First-principles data

When tungsten oxide (WO3) in Pm-3m is calculated with PET-MAD-S 1.6 (machine-learned potential), the average volume per atom is 14 Å³ per atom. In the lab, WO3 (P21/c) shows a volume of 13.24 Å³/atom (diffraction).

We ran PBE+D3(BJ) on WMoSe4 in P-6m2 (-2.25% uniaxial strain along [0001]) (remark: doubtful) and found that its ε_∞ (isotropic average) is 14.33 and its long-wavelength refractive index n_∞ averaged over polarisation directions is 3.786.

We ran rVV10 on B2NAs in C2/m (-3% biaxial strain in the (001) plane, other dimensions held) and found that its D(E) averaged from about 0.2 eV below to about 0.2 eV above E_F is 0.113 states/eV per atom, its strain energy is 17.97 meV atom⁻¹ and its average in-plane normal stress (+ tensile, − compressive) is -8.883 GPa.

When tungsten sulfide (WS2) in P2_1/c (-3% uniaxial strain along [001]) is calculated with AM05, the D(E) averaged from about 0.4 eV below to about 0.4 eV above E_F is 0.235 states/eV per atom, the strain energy is 9.243 meV atom⁻¹ and the axial stress under uniaxial loading (tensile positive) is -6.416 GPa.

We ran GGA-PBEsol on ordered HgGaS0.25Se1.75 in P3m1 (at 2 GPa) and found that its D(E) averaged from about 0.4 eV below to about 0.4 eV above E_F is 0.467 states/eV per atom.

When In4Al4P4Sb3As in R3m (+1% biaxial strain in the (0001) plane) is calculated with GGA-PBE (remark: without LO-TO splitting), the highest Γ-point phonon frequency is 403 cm-1.

When ordered Ta0.25Nb0.75P in Cmmm is calculated with RPBE, the D(E) averaged from about 0.2 eV below to about 0.2 eV above E_F is 0.733 states/eV per atom.

When cubic SrHfO3 is calculated with rev-vdW-DF2 (remark: without LO-TO splitting), the highest Γ-point phonon frequency is 558 cm-1.

When tungsten titanium vanadium selenide (WTi2VSe8) in Cmm2 is calculated with r2SCAN meta-GGA, the D(E) averaged from about 0.4 eV below to about 0.4 eV above E_F is 0.502 states/eV per atom, the spin polarization ratio near the Fermi energy is 53.10 % and the largest on-site spin moment is 1.922 μ_B.

We ran GFN1-xTB (tight binding) on Ge5Si9 in C2 (+0.8% biaxial strain in the (001) plane) and found that its strain energy is 1.264 meV atom⁻¹ and its average in-plane normal stress (+ tensile, − compressive) is 1.097 GPa.

When Mg3CdN2I2 in Cmm2 (+2.4% uniaxial strain along [010], other dimensions held) is calculated with GGA-PBEsol, the avg. NN distance r_NN is 2.283 Å, the shortest Mg nearest-neighbour distance is 2.057 Å and the largest Mg–ligand distance in the first coordination shell is 2.067 Å.

We ran GW (G0W0 from PBE) on GeTiO4 in P-4m2 (on the lattice of GeSnO4) and found that its calculated minimum direct band gap is 2.543 eV.

We ran GFN1-xTB (tight binding) on WSeS in P-6m2 (-2.25% uniaxial strain along [11-20], other dimensions held) and found that its orientationally averaged effective hole mass (harmonic average) is 0.746 m₀, its strain energy is 5.878 meV atom⁻¹ and its axial stress under uniaxial loading (tensile positive) is -4.849 GPa.

We ran DFT-LDA on AlB2-type ScB2 (+2% uniaxial strain along [11-20]) and found that its calculated VBM–CBM gap is 0.0 eV. Experimentally, unstrained ScB2 (P6/mmm) has a band gap of 0 eV (a metal, no gap).

We ran PBE+D3(BJ) on indium telluride (InTe) in P6_3/mmc (-1.2% biaxial strain in the (0001) plane) and found that its length of lattice vector a is 4.260 Å, its length of lattice vector c is 17.66 Å, its theoretical density is 5.802 g/cc, its avg. NN distance r_NN is 2.815 Å, its shortest Te nearest-neighbour distance is 2.848 Å and its largest Te–ligand distance in the first coordination shell is 2.848 Å. Measurements on unstrained InTe (I4/mcm) find a density of 6.29 g/cm³ (298 K).

We ran r2SCAN meta-GGA on hexagonal ZnTe in P6_3mc (remark: without LO-TO splitting) and found that its highest Γ-point phonon frequency is 176 cm-1. As measured, ZnTe (F-43m) has a highest zone-centre phonon of 176.8 cm⁻¹ (inelastic neutron scattering at room temperature).

When Sb2Ge2Se2S3 in P3m1 is calculated with rev-vdW-DF2 (remark: doubtful: the result may have an error that comes from the set-up or the analysis), the average distance from the Sb site to its first coordination shell is 2.795 Å.

When ordered Mg0.5Zn0.5Se0.25Te0.75 in Pmm2 (+3.6% shear strain between [001] and [010]) is calculated with GGA-PBE, the strain energy is 2.656 meV atom⁻¹ and the tangential stress is 0.785 GPa.

When titanium tin oxide (Ti2SnO6) in C222 is calculated with SevenNet-l3i5 (machine-learned potential), the formation energy from the elements is -2.4 eV atom⁻¹.

When GaB5N3P3 in Amm2 (at 1.5 GPa) is calculated with GFN1-xTB (tight binding), the D(E) averaged from about 0.4 eV below to about 0.4 eV above E_F is 0.047 states/eV per atom.

We ran DFT-LDA on ordered Ga0.2Al0.8As in Imm2 (-0.5% uniaxial strain along [001]) and found that its calculated VBM–CBM gap is 1.3 eV.

When 6H-SiC in P63mc (+1.2% biaxial strain in the (11-20) plane) is calculated with EDIP (force field), the average volume per atom is 11 Å³ per atom. Experimentally, unstrained SiC (6-layer polytype, P63mc) has a volume of 10.36 Å³/atom (diffraction).

When lithium fluoride (LiF) is calculated with DFT-LDA, the length of lattice vector a is 3.902 Å, the theoretical density is 2.899 g/cc, the avg. NN distance r_NN is 1.951 Å and the closest interatomic contact involving lithium is 1.951 Å. Experimentally, it has a = 4.01 Å and a density of 2.6 g/cm³ (rock-salt).

We ran r2SCAN meta-GGA on Pb2CGe in Cm and found that its formation energy from the elements is 0.9 eV atom⁻¹.

We ran PET-OMat-S (machine-learned potential) on niobium carbide (NbC) in F-43m and found that its average volume per atom is 14 Å³ per atom. Experiment gives NbC (Fm-3m) a volume of 11.16 Å³/atom (diffraction).

When titanium chromium aluminum carbide (TiCr3Al2C2) in P3m1 is calculated with LAK, the D(E) averaged from about 0.2 eV below to about 0.2 eV above E_F is 0.494 states/eV per atom.

When ordered Mg0.75Zn0.25O in R-3m (+1% uniaxial strain along [0001]) is calculated with SevenNet-0 (machine-learned potential), the average volume per atom is 10 Å³ per atom.

When In5P3As2 in R3m is calculated with r2SCAN meta-GGA, the orientationally averaged effective hole mass (harmonic average) is 0.124 m₀.

When intermetallic MnCoAgSn in F-43m is calculated with SevenNet-l3i5 (machine-learned potential), the lowest ω_opt(Γ) (< 0 if imaginary) is 82.91 cm-1.

When intermetallic CoNiAl3 in R3m (-2% biaxial strain in the (0001) plane) is calculated with GGA-PBEsol, the total magnetic moment per atom is 0.3 μB per atom.

We ran r2SCAN meta-GGA on monoclinic NaOH (+1.5% biaxial strain in the (010) plane) and found that its conduction-band effective mass is 0.49 m₀.

We ran PET-MAD-S 1.6 (machine-learned potential) on In2PN in P-4m2 (at 2 GPa) and found that its lowest ω_opt(Γ) (< 0 if imaginary) is 93.40 cm-1.